{"compound": "diopside (CaMgSi2O6)", "space_group": "C2/c", "experimental value": "volume = 10.93 Å³/atom (10 K, diffraction)", "method": "rigid-ion Morse (force field)", "cell volume per atom [Å^3/atom]": 11.3}
{"compound": "CaAl₂HfO₆", "space_group": "P4/mmm, #123", "method": "GGA-PBE", "CBM effective mass [m_0]": 0.59}
{"compound": "ZrTiN", "space_group": "Pmn2₁, #31", "method": "LAK", "remark": "doubtful: it includes the strain energy of another functional's geometry", "formation energy [eV/atom]": -1.24}
{"compound": "Ge2SbInS5", "space_group": "P3m1", "method": "r²SCAN+rVV10+SOC", "remark": "doubtful: it includes the strain energy of another functional's geometry", "formation energy [eV/atom]": -0.40}
{"compound": "Ti3In2MnO9", "space_group": "C2/m", "method": "r²SCAN", "magnetic moment [μB per atom]": 0.33}
{"compound": "ZrTi₆N₇", "space_group": "R3̄m, #166", "system": "at 20 GPa", "method": "GFN1-xTB (tight binding)", "cell volume per atom [Å^3/atom]": 8.6}
{"compound": "Mo₃N₂", "space_group": "R3m, #160", "method": "DFT-LDA", "density of electronic states g(E) within roughly 0.2 eV on either side of the Fermi level [states/eV per atom]": 0.544}
{"compound": "BaSrHf₂O₆", "space_group": "P4/mmm, #123", "system": "on the lattice of BaSrTi2O6", "method": "PBE0", "computed minimum direct band gap [eV]": 6.302}